First-principles data

Within r²SCAN+D4, C$_{7}$H$_{6}$N$_{4}$S (P-1, no. 2) (at 1 GPa) is found to have an atomic volume of 10 Å3/atom. Experimentally, C7H6N4S (P-1) at ambient pressure has a volume of 11.13 Å³/atom (100 K, diffraction).
Within r²SCAN+D3(BJ)-ATM, KV$_{2}$S$_{2}$O (P4/mmm, no. 123) is found to have a formation enthalpy of -1.8 eV per atom.
Within TM, Ag$_{3}$Pd$_{2}$Sn (C2, no. 5) (at 5 GPa) is found to have a DOS within ~0.2 eV of E$_{F}$ of 0.339 states/eV per atom.
Within SevenNet-0 (machine-learned potential), Co$_{3}$CuAg$_{4}$ (P4/mmm, no. 123) is found to have a bulk modulus K of 109 GPa.
Al5GaNP3As2 (Pm) was studied in SCAN0, where its theoretical smallest direct gap equals 1.772 eV.
PbAl$_{2}$S$_{4}$ (I422, no. 97) was studied in HSE12s, where its theoretical smallest direct gap equals 3.255 eV.
GeSiC3 (Imm2) was studied in rMS-RPBEl, where its DOS within ~0.2 eV of E$_{F}$ equals 0.075 states/eV per atom.
Within HSE06, Sn$_{2}$HfPbO$_{6}$ (R3, no. 146) (remark: doubtful: it includes the strain energy of another functional's geometry) is found to have a formation enthalpy of -1.8 eV per atom.